* CaCu2S2 [P-3m1], (11-20) surface, 11.5 Å film: LDA calculated band gap 1.03 eV
* YPd2Si [Pnma, No. 62]: PBEsol density of states within about 0.4 eV of the Fermi level 0.413 states/eV per atom
* Y2ZnAl [Fm-3m, No. 225], point defect Ag_Zn, substituted fraction x = 1/8: r²SCAN lattice constant a 7.192 Å, mean distance from the doped site to its 8 nearest neighbours 3.140 Å, change in volume per atom 0.471 %
* beta-NaS [P6_3/mmc, No. 194]: LDA volume 20.5 Å³ per atom; vs expt.: NaS (R-3m): volume = 26.23 Å³/atom (diffraction)
* As2SSe2 [C2/m, No. 12], point defect Cl_Se (3-fold site), substituted fraction x = 1/12: r2SCAN+D3(BJ) substitution energy -0.42 eV
* Cu2TeBr6 [R-3, No. 148], 2D sheet, 1L: TM ionization energy 5.78 eV
* CoNi7Ge4 [Pm, No. 6], point defect V_Ge[0] (site 2 of 4), 24-atom supercell, referenced to the pure elements: r2SCAN+rVV10 formation energy 2.12 eV
* Sr2CaWN4 [Pmn2_1, No. 31], point defect Ta_W, substituted fraction x = 1/4: r²SCAN net spin moment of the cell 1 μB, largest spin moment on one atom 0.332 μB
* HfZrCS [P-6m2, No. 187], point defect F_S (next to 6 Hf), substituted fraction x = 1/8: HSE06 substitution energy 0.42 eV
* Ca2Pt7ZnP3 [I-4m2], neutral P vacancy (4-fold site), 26-atom cell: HSEsol density of states within about 0.4 eV of the Fermi level 0.240 states/eV per atom
* W3CrB4 [P1, No. 1], point defect C_B (site 4 of 4), substituted fraction x = 1/16: r²SCAN substitution energy 2.34 eV
* (11-20) Cu6Al surface [R-3m, No. 166], 3.9 Å thick film: PBEsol density of states within about 0.2 eV of the Fermi level 0.385 states/eV per atom
* TiAu, (100) slab, ca. 14 Å thick, outermost gold exchanged for silver: PBEsol work function 4.43 eV
* Cs2NiBr5 [I4mm], (100) surface, 18.8 Å film: HLE16 magnetic moment 0.13 μB per atom
* (110) TiFeIrGa surface [F-43m, No. 216], 10.5 Å thick film: r²SCAN (remark: doubtful) magnetic moment 0.24 μB per atom
* ZrPtPd2 [Cmcm], (001) surface, 6.9 Å film: r²SCAN mean distance to the nearest neighbour 2.748 Å, distance between the film's outermost nuclei 4.642 Å, shortest distance between two atoms 2.709 Å
* GeAs2Te4 [R-3m, No. 166], 2D sheet, layer count 2: rVV10 ionization energy 4.93 eV
* SnGeSeTe [Pm, No. 6], 2D sheet, 1L: HSE06@PBE calculated smallest direct gap 1.185 eV
* Nb2Pt2Ag3Pd5 [Cm, No. 8]: PBEsol volume 15.4 Å³ per atom
* HfGaS [P4/nmm, No. 129], point defect V_Hf[0], supercell of 24 atoms: r2SCAN+SOC density of states within about 0.4 eV of the Fermi level 0.425 states/eV per atom
* Sr3GeO5 [I4/mcm, No. 140], point defect In_Ge, substituted fraction x = 1/4: vdW-DF-C09 (remark: doubtful: it includes the strain energy of another functional's geometry) substitution energy 3.27 eV
* TiCoNi2Al4 [P4/mmm, No. 123], point defect V_Al[0], supercell of 32 atoms: PBEsol density of states within about 0.4 eV of the Fermi level 0.590 states/eV per atom
* Y5IrZn4 [P4/mmm], (110) surface, 4.9 Å film: HSE12 density of states within about 0.2 eV of the Fermi level 0.736 states/eV per atom
* Co2Zn2Ga [P4/mbm, No. 127]: r²SCAN (remark: without LO-TO splitting) highest zone-center phonon 340 cm⁻¹
* HfSnS4 [P3m1, No. 156], point defect V_S[0] (site 4 of 8), 48-atom supercell, referenced to the pure elements: HSE06+D3(BJ) (remark: doubtful: it includes the strain energy of another functional's geometry) formation energy 2.24 eV
* YScGa2N4 [P2/m, No. 10], point defect V_Y[0], supercell of 32 atoms: HSE06 calculated widest gap near the Fermi level 1.735 eV, calculated gap between filled and empty levels 0.000 eV, net spin moment of the cell 3 μB, largest spin moment on one atom 0.436 μB
* In4N2PAs [P1, No. 1]: PBEsol volume 20.7 Å³ per atom
* (110) Ti2RuRh surface [Fm-3m, No. 225], 6.5 Å thick film: r²SCAN work function 4.50 eV
* Ga3Al2P2As3 [Cm], Zn substituting for Al (site 2 of 2), 1 in 6: r2SCAN+rVV10 substitution energy 1.35 eV
* Co7Al [Fm-3m, No. 225], point defect B_i[0], supercell of 32 atoms: r²SCAN largest shift of a host atom 0.274 Å
* Cs2NiBrCl5 [I4mm, No. 107], point defect Se_Br, substituted fraction x = 1/4: r²SCAN (remark: doubtful: the moment doesn't fit the electron count, so bands are partly filled on this k-mesh) net spin moment of the cell 1.712 μB, largest spin moment on one atom 0.761 μB
* (110) Ir2Ni surface [Immm, No. 71], 13.0 Å thick film: rev-vdW-DF2 (remark: doubtful: it includes the strain energy of another functional's geometry) surface energy 2.49 J/m²